First-principles data

- ZrCl2 (zirconium dichloride) (P2/m): r2SCAN+D4 net spin moment 0.00 μB per atom
- K3SbS2F4 (P1): DFT-r2SCAN net spin moment 0.00 μB per atom
- Mn2CrO4 (Imma): r2SCAN+U net spin moment 0.00 μB per atom [expt.: Mn2CrO4 (spinel): saturation moment per atom 0.154 μB]
- Heusler Co2NbAl (Fm-3m): r2SCAN+rVV10 net spin moment 0.50 μB per atom [expt.: saturation moment per atom 0.3375 μB]
- Cs2KInBi2 (Ibam): DFT-PBE net spin moment 0.00 μB per atom
- intermetallic Co4Pt3Sn (P-4m2): DFT-r2SCAN net spin moment 1.01 μB per atom
- LiLaCu2O5 (lithium lanthanum copper oxide) (P-1): r2SCAN+rVV10 net spin moment 0.00 μB per atom
- Li4Mn5O10 (lithium manganese oxide) (C2/m): r2SCAN+U net spin moment 0.00 μB per atom